compound; symmetry; case; experimental value; functional; mean atomic volume [Å3/atom]
rock salt niobium(IV) carbide; Fm-3m; under 2.5 GPa; NbC (Fm-3m) at ambient pressure: volume 11.16 Å³/atom (diffraction); DFT-PBEsol; 10.9
wolfram (W); -; under biaxial strain of +2% in the (111) plane; unstrained W (Im-3m): volume 15.85 Å³/atom (diffraction); DFT-PBEsol; 16.1
calcium dibromide (CaBr2); Fm-3m; -; CaBr2 (Pnnm): volume 32.74 Å³/atom (diffraction); DFT-r2SCAN; 30.3
rock salt barium monosulfide; -; under 4 GPa; BaS (Fm-3m) at ambient pressure: volume 32.58 Å³/atom (diffraction); MACE-MPA-0 (machine-learned potential); 31.2
L12 titanium trialuminide; -; -; -; EAM (force field); 16.6
rock-salt SrTe; Fm-3m; -; -; DFT-PBEsol; 36.2
C2MoNbZr; R3m; -; -; PET-OMat-S (machine-learned potential); 13.3
calcite-type magnesium carbonate; -; under 6 GPa; MgCO3 (R-3c) at ambient pressure: volume 9.32 Å³/atom (diffraction); DFT-PBEsol; 8.8
ordered CdS0.5Te0.5; P-4m2; -; -; r2SCAN+rVV10; 29.6
ordered Ga0.5In0.5P; P3m1; -; -; DFT-r2SCAN; 23.1
α-elemental tin; -; under biaxial strain of +0.8% in the (110) plane; unstrained Sn (Fd-3m): volume 34.19 Å³/atom (diffraction); DFT-r2SCAN; 35.8
ordered Ge0.75Si0.25; P3m1; under biaxial strain of -1.5% in the (0001) plane; -; GFN1-xTB (tight binding); 23.2
gold diantimonide (AuSb2); Pa-3; under 2 GPa; AuSb2 (Pa-3) at ambient pressure: volume 24.60 Å³/atom (diffraction); DFT-PBEsol; 24.2
iridium (Ir); -; under biaxial strain of +1.5% in the (001) plane; unstrained Ir (Fm-3m): volume 14.15 Å³/atom (diffraction); GFN1-xTB (tight binding); 15.5
δ-AuSn; P63/mmc; -; volume 22.35 Å³/atom (diffraction); PET-OMat-S (machine-learned potential); 23.9
rutile SnO2; P42/mnm; at 12 GPa; SnO2 (P42/mnm) at ambient pressure: volume 11.91 Å³/atom (diffraction); DFT-PBE; 11.9